Computed values

* κ-Ga2O3 in Pna21: DD-r2SCANH with spin-orbit coupling computed band gap 5.5 eV [experiment: band gap = 4.9 eV (κ)]
* triclinic barium germanate in P-1: DD-r2SCANH with spin-orbit coupling computed band gap 6.9 eV
* Cs2K4Pd3C6 in P31m: HSE06 computed band gap 2.4 eV
* orthorhombic KCuZnP4 in F222: HSE06 computed band gap 0.5 eV
* trigonal Sc2Mg14N3 in P-3m1: PBEsol computed band gap 0.0 eV
* tetragonal Na8Li(CN2)3(N3)3 in P4/mmm: HSE06 computed band gap 4.1 eV
* monoclinic Cs2SrGeO4 in P21/m: DD-r2SCANH with spin-orbit coupling computed band gap 6.8 eV
* rhombohedral Li2YZr2N4 in R-3m: r2SCAN computed band gap 0.0 eV
* orthorhombic ZnGa2GeN4 in Pmc21: r2SCAN computed band gap 2.2 eV [experiment: ZnGa2GeN4 (alloy, P63mc): band gap = 3.02 eV]
* trigonal Tl2SrSb4Si4O20 in P-31m: HSE06 computed band gap 4.0 eV
* SmTaO4 in P2/c: HSE06 (remark: 4f levels left out) computed band gap 5.6 eV [experiment: SmTaO4 (C2/c): optical gap = 3.68 eV (diffuse reflectance)]
* cubic Ba2BiZnO6 in Fm-3m: r2SCAN computed band gap 0.0 eV
* SiO(SO3) in Pnma: HSE06 computed band gap 7.0 eV
* KLiCrO4 in Cc: r2SCAN computed band gap 3.2 eV
* triclinic CdZnGe2AsP3 in P1: r2SCAN computed band gap 1.1 eV
* orthorhombic Ti2V3O10 in Pmn21: HSEsol computed band gap 2.1 eV
* orthorhombic La2NiGe6 in Cmce: r2SCAN computed band gap 0.0 eV
* tetragonal HfIr6InB in P4/mmm: r2SCAN computed band gap 0.0 eV
* monoclinic Mg9HfV3O14 in Pm: r2SCAN+U computed band gap 1.7 eV
* monoclinic Si3H4 in P21/m: GW (G0W0 from r2SCAN) computed band gap 4.0 eV
* tetragonal ZnGeTeO6 in P42nm: G0W0 with spin-orbit coupling computed band gap 3.2 eV
* tetragonal CdBe2Te3 in P42/mnm: HSE06 computed band gap 2.6 eV
* CdGaAlSiAs4 in P-421m: r2SCANh computed band gap 1.8 eV
* rhombohedral MgAlAsSe in R3m: DD-r2SCANH with spin-orbit coupling computed band gap 3.1 eV